{"formula": "GeZr2O6", "sg": "C222", "xc": "GW (G₀W₀@PBEsol)", "computed smallest direct gap [eV]": 6.718}
{"formula": "AgLaNb2O7", "sg": "I-4m2", "xc": "r2SCAN+rVV10", "computed smallest direct gap [eV]": 1.224}
{"formula": "ordered Zr0.5Ti0.5O2", "sg": "Cmmm", "case": "+1.6% isotropic strain within the (100) plane", "xc": "GGA-PBEsol", "computed smallest direct gap [eV]": 2.182, "expt.": "unstrained Zr0.5Ti0.5O2 (alloy, Pbcn): band gap = 3.65 eV (diffuse reflectance at room temperature)"}
{"formula": "CaI2", "case": "sheet", "xc": "rSCAN", "computed smallest direct gap [eV]": 4.897}
{"formula": "Mg2CdSnO4", "sg": "Pm", "xc": "HSE06@PBE", "computed smallest direct gap [eV]": 1.536}
{"formula": "Pb2HfTiO6", "sg": "Pmm2", "case": "-1% isotropic strain within the (001) plane", "xc": "HSE", "computed smallest direct gap [eV]": 3.659}
{"formula": "PtZrSnSe6", "case": "2D sheet, lattice parameters set to HfZrSnSe6 values", "xc": "LDA", "computed smallest direct gap [eV]": 0.978}
{"formula": "Mg2Cd2Se3Te", "sg": "Cm", "case": "+1.2% isotropic strain within the (001) plane", "xc": "GGA-PBE", "computed smallest direct gap [eV]": 1.017}